Computed values

We ran WC on the O(i)⁰ defect in intermetallic BaCu in R-3m (28-atom cell) (remark: doubtful: the average over energy may be far from the value at the Fermi level itself, and can even change the other way) and found that its DOS near EF (about ±0.4 eV) is 0.625 states/eV per atom.
When the In(Al) defect (site 1 of 2) in ordered W1.5Mo1.5Al in Pmm2 (1 in 8) is calculated with r²SCAN, the substitution energy is 1.79 eV.
We ran LDA on RuIr3Co2 in P-1 (remark: not the ground state) and found that its total magnetic moment per atom is 0.15 μ_B/atom.
When the O(i)⁰ defect in intermetallic Ni3CuAl4 in Im-3m (32-atom cell, from the pure elements) is calculated with PBEsol, the defect formation enthalpy ΔHf is -0.75 eV.
We ran r²SCAN on the (100) surface of In3N2P in Imm2 (5.6 Å film) and found that its conduction band minimum below the vacuum level is 4.38 eV.
When a neutral Sc vacancy (next to 6 Hf and 6 Sc) in Sc7Hf2 in P-31m (27-atom cell) is calculated with r²SCAN, the average outward movement of the atoms coordinating the defect site is 0.036 Å and the maximum host-atom displacement Δr_max is 0.084 Å.
We ran RS-DDH on the Ga(Mo) defect in scheelite-type barium molybdate(VI) (1 in 8) and found that its computed widest band gap in the vicinity of the Fermi level is 2.657 eV, its computed energy gap between occupied and unoccupied states is 1.727 eV, its net magnetic moment of the simulation cell (spin only) is 3 μB and its maximum local spin moment is 0.653 μB. Experimentally, undoped BaMoO4 (I41/a) has a band gap of 4.43 eV (Urbach fit of absorption edge).
When a (110) slab of intermetallic MgY2Sc (about 7 Å thick, with Al for the outermost Mg) is calculated with r²SCAN, the DOS near EF (about ±0.2 eV) is 1.358 states/eV per atom.
When the N(O) defect (site 1 of 4) in LiYbW2O8 (lithium ytterbium tungsten oxide) in P2/c (1 in 32) is calculated with r²SCAN, the DOS near EF (about ±0.4 eV) is 0.114 states/eV per atom.
When a (100) film of ZrRh2 (about 11 Å thick) is calculated with r²SCAN, the DOS near EF (about ±0.2 eV) is 0.754 states/eV per atom.
When the (110) surface of HfV2O6 (hafnium vanadium oxide) in C2/m (9.7 Å film) is calculated with PBEsol, the maximum local spin moment is 0.790 μB.
When the Pt(Na) defect in RbNaS (rubidium sodium sulfide) in P4/nmm (1 in 8) is calculated with N12, the net magnetic moment of the simulation cell (spin only) is 1 μB and the maximum local spin moment is 0.482 μB.
When the Vac(S)⁰ defect (site 2 of 8) in ordered Cd0.75Zn0.25S in P3m1 (48-atom cell, from the pure elements) is calculated with PBEsol, the defect formation enthalpy ΔHf is 2.48 eV.
We ran HSE12 on the (110) surface of Ag2HgGeS2Te2 in Fmm2 (15.0 Å film) and found that its computed minimum direct band gap is 1.567 eV.
We ran PET-OMAD-S (machine-learned potential) on the (110) surface of intermetallic TiMo3 in Fm-3m (4.4 Å film) and found that its surface energy is 2.66 J m-2.
When Zn4AuP7 in P1 (far pair) is calculated with r2SCAN+SOC, the computed energy gap between occupied and unoccupied states is 0.157 eV.